Simulation summary

crystal & space group & system & expt. & functional & remark & calculated bandgap energy [eV] \\
\hline
Ta2V2C3 (tantalum vanadium carbide) & C2/m & (001)-oriented surface, 14.9 Å slab & - & GGA-PBEsol & - & 0.00 \\
Nb6Mo5Rh & Immm & - & - & HSE & - & 0.00 \\
MgTi2C (magnesium titanium carbide) & P6_3/mmc & (10-10)-oriented surface, 13.3 Å slab & - & AM05 & - & 0.00 \\
Ti2FeIn & - & (110) film, about 8 Å thick (on the ordered crystal's own axes), with Cd for the outermost In & - & GGA-PBEsol & - & 0.00 \\
Cs2IrOCl5 & Cmcm & (001)-oriented surface, 17.3 Å slab & - & HISS & - & 3.39 \\
Al2Ga2P3Sb & Cm & - & - & HSE & - & 0.71 \\
TaIr3Si2 & P4/mmm & - & - & HISS & - & 0.00 \\
Rh-Ni compound RhNi & I4_1/amd & (100)-oriented surface, 3.6 Å slab & - & GGA-PBEsol & - & 0.00 \\
Ir-Ni-Zn compound Ir2Ni8Zn & C2/m & - & - & HSE & - & 0.00 \\
KTaO3 (potassium tantalum oxide) & R-3 & (11-20)-oriented surface, 5.4 Å slab & bulk KTaO3 (Pm-3m): band gap = 3.6 eV (powder, diffuse reflectance absorption spectroscopy) & HSE & - & 5.74 \\
CdZn4O5 & I-4 & (100) surface, 14.7 Å film & - & HSE & - & 2.10 \\
SnTiNb2S8 (tin titanium niobium sulfide) & Cm & sheet, 1 monolayer & - & HSE06+D3(BJ) & - & 0.00 \\
La-Ag-Pb compound LaAgPb & - & (11-20) film, ca. 7 Å thick, outermost silver exchanged for magnesium & - & HSE12+SOC & - & 0.00 \\
Fe2BiSbO8 & Immm & - & - & LDA & not the ground state & 0.00 \\
TaAsO5 & - & (100) film, film thickness ~10 Å, plane indexed on the ordered lattice & - & LDA & - & 2.21 \\
Sc5As4S & I4/m & (100)-oriented surface, 8.5 Å slab & - & HISS & - & 0.00 \\
Fe-Co-Pt compound FeCoPt & I4mm & - & - & LDA & - & 0.00 \\
CaH2 & Fm-3m & - & - & GGA-PBEsol & - & 0.00 \\
Nb2CSb & R-3m & (11-20)-oriented surface, 6.5 Å slab & - & HSE12s & - & 0.00 \\
ScZrPtPd & F-43m & - & - & HSE & - & 0.00 \\
Cu-Al compound CuAl8 & I4/mmm & (100)-oriented surface, 8.4 Å slab & - & rev-vdW-DF2 & - & 0.00 \\
MgAl2B6 (magnesium aluminum boride) & P6/mmm & (10-10)-oriented surface, 13.6 Å slab & - & r²SCAN & - & 0.00 \\
ZrIrGe (zirconium iridium germanide) & Pnma & - & band gap = 0 eV (a metal, no gap) & HSE & - & 0.00 \\
Ni-Zn-Al compound Ni4ZnAl & C2/m & (100)-oriented surface, 15.3 Å slab & - & r²SCAN & - & 0.00 \\
Pb8SeS5Te2 & Fmm2 & - & - & r²SCAN & doubtful: the cell's symmetry or starting geometry may have kept it from a lower structure & 0.79 \\
ZrTiPt2Si2 (zirconium titanium platinum silicide) & Pmc2_1 & (010)-oriented surface, 14.9 Å slab & - & GGA-PBEsol & - & 0.00 \\
V-Pt-Ga compound VPtGa & I4mm & (110)-oriented surface, 9.8 Å slab & - & HSE & - & 0.00 \\
CoI3 & C2/m & - & - & rVV10 & - & 0.48 \\
Ti-Mo-Pt compound Ti2MoPt & P4/mmm & - & - & LDA & - & 0.00 \\
SrN & C2/m & - & - & optB88-vdW & - & 0.00 \\
Au-Cu-Sn compound AuCuSn2 & P-3m1 & (10-10)-oriented surface, 7.3 Å slab & - & HSEsol & - & 0.00 \\
Sc-Ni-Al compound Sc3NiAl5 & P-62m & (10-10)-oriented surface, 11.6 Å slab & - & LDA & - & 0.00 \\